{"compound": "O8 Si3 Zr1", "space_group": "P3", "method": "RPBE", "calculated smallest direct gap [eV]": 5.192}
{"compound": "Ni1 Si2", "space_group": "Fm3̄m", "method": "optB88-vdW", "volume [Å³/atom]": 14, "experiment": "volume = 13.17 Å³/atom (diffraction)"}
{"compound": "TaNbV2Si4", "space_group": "Pmmm", "system": "at 2.5 GPa", "method": "PBE", "density of states within about 0.2 eV of the Fermi level [states/eV per atom]": 0.609}
{"compound": "Al1 B1 N2", "space_group": "P6̄m2", "method": "MACE-MPA-0+D3(BJ) (machine-learned potential)", "remark": "without LO-TO splitting", "highest zone-center phonon [cm-1]": 1249}
{"compound": "Co2 Ni1 O4 Pd1", "space_group": "P2/m", "system": "-0.75% biaxial strain in the (100) plane", "method": "CHGNet 0.3.0 (machine-learned potential)", "energy relative to the unstrained cell [meV/atom]": 0.522, "mean in-plane stress, positive in tension [GPa]": -1.026}
{"compound": "Al2 Ba1 Hf1 O6", "space_group": "P4/mmm", "system": "at 7.5 GPa", "method": "PBE", "electron effective mass [m_e]": 0.53}
{"compound": "Mg1 Pt1 Sc1 Si1", "space_group": "P6₃mc", "system": "-1.5% uniaxial strain along [1-100]", "method": "PBEsol", "lattice constant a [Å]": 4.264, "lattice constant c [Å]": 8.650, "density [g/cm³]": 7.055, "mean distance to the nearest neighbour [Å]": 2.636, "shortest distance from Pt to its first shell of neighbours [Å]": 2.456, "longest distance from Pt to its first shell of neighbours [Å]": 2.485}
{"compound": "Pt1 S2", "space_group": "P3̄m1", "method": "GFN1-xTB (tight binding)", "volume [Å³/atom]": 16, "experiment": "volume = 18.26 Å³/atom (diffraction)"}